PBE+D3(BJ) run on ordered ZnS0.5Se0.5 in Pmn21, biaxially strained by +0.8% in the (010) plane finished: cell volume per atom = 21.2 Å³/atom
r²SCAN run on ZrSi2CGe2 in P3m1 finished: DOS near EF (about ±0.2 eV) = 0.426 states/eV per atom
revPBE run on TiVO4 in C2/c finished: DOS near EF (about ±0.4 eV) = 0.345 states/eV per atom, spin polarisation near the Fermi level = 93.16 %, largest local magnetic moment (spin contribution) = 1.113 μ_B
PBEsol run on Si3GeN4SeO in P1, biaxially strained by +1.5% in the (100) plane (remark: doubtful: the cell isn't fully relaxed) finished: cell volume per atom = 13.4 Å³/atom
PET-OMat-S (machine-learned potential) run on NbV3C4 in Pm-3m finished: B0 = 271 GPa
GFN1-xTB (tight binding) run on SnGe7Si4 in P3m1, biaxially strained by +3% in the (0001) plane finished: strain-induced change in total energy = 17.34 meV per atom, mean biaxial stress (tension positive) = 3.656 GPa
revTPSS run on delta-niobium mononitride finished: cell volume per atom = 11.0 Å³/atom; vs expt.: volume 10.47 Å³/atom (diffraction)
PET-OMAD-S (machine-learned potential) run on chalcopyrite silver aluminum diselenide in I-42d finished: B0 = 59 GPa
PET-OMat-S (machine-learned potential) run on FeCoPtNi in Pmmm finished: Hill-averaged shear modulus GH = 96.25 GPa, aggregate Young's modulus Y (VRH) = 244.7 GPa, Poisson's ratio νH in the Hill approximation = 0.271, vL (polycrystal) = 4.983 km/s, transverse wave speed cT in a polycrystalline solid = 2.792 km/s, Debye temperature derived from elastic moduli = 399.8 K
LDA run on PdNiGe in P63/mmc finished: DOS near EF (about ±0.2 eV) = 0.589 states/eV per atom
GFN1-xTB (tight binding) run on ordered InP0.75As0.25 in Cm, biaxially strained by +1% in the (010) plane finished: cell volume per atom = 27.2 Å³/atom
PBEsol run on ZrSnS4, nanosheet finished: mean in-plane stiffness (2D Young's modulus) = 60.06 N/m